{"compound": "AgNiIn", "space_group": "I4mm", "method": "PBEsol", "volume [Å³/atom]": 15.7}
{"compound": "GaScAlN3", "space_group": "Imm2", "method": "PBE", "volume [Å³/atom]": 10.0}
{"compound": "Hf2ZrSe4Te2", "space_group": "C2/m", "method": "r²SCAN+D3(BJ)", "volume [Å³/atom]": 27.4}
{"compound": "Al3InSb4", "space_group": "Pm-3m", "method": "PET-OMat-S (machine-learned potential)", "volume [Å³/atom]": 25.2}
{"compound": "LaNbO4", "space_group": "I4_1/a", "method": "MACE-MPA-0 (machine-learned potential)", "volume [Å³/atom]": 14.5, "experimental value": "LaNbO4 (C2/c): volume 13.95 Å³/atom (diffraction)"}
{"compound": "RuO2", "space_group": "P42/mnm", "method": "optB88-vdW", "volume [Å³/atom]": 10.7, "experimental value": "volume 10.45 Å³/atom (diffraction)"}
{"compound": "gamma-TiAl", "space_group": "P4/mmm", "method": "PET-MAD-S 1.6 (machine-learned potential)", "volume [Å³/atom]": 16.1}
{"compound": "ScGaInAlO6", "space_group": "Cm", "method": "PBEsol", "volume [Å³/atom]": 11.8}
{"compound": "Se2S", "space_group": "C2", "method": "r²SCAN+D3(BJ)", "remark": "doubtful: it relaxed to a cell whose proportions differ from the given one's by over 8%", "volume [Å³/atom]": 26.2}
{"compound": "TlIn", "space_group": "R-3m", "method": "PET-OMat-S (machine-learned potential)", "volume [Å³/atom]": 29.0}
{"compound": "Zn2AsBr", "space_group": "R3m", "method": "LDA", "volume [Å³/atom]": 23.5}
{"compound": "LaYAl2O6", "space_group": "R32", "method": "revPBE", "volume [Å³/atom]": 11.0}
{"compound": "CdZn4Se5", "space_group": "I-4m2", "method": "SevenNet-l3i5 (machine-learned potential)", "volume [Å³/atom]": 24.8}
{"compound": "In3P2Sb", "space_group": "Imm2", "method": "PBE+D4", "volume [Å³/atom]": 28.6}
{"compound": "ThRu2Ge2", "space_group": "I4/mmm", "method": "CHGNet 0.3.0 (machine-learned potential)", "volume [Å³/atom]": 18.5}
{"compound": "Cd2SeTe", "space_group": "P3m1", "method": "PBE", "volume [Å³/atom]": 33.2}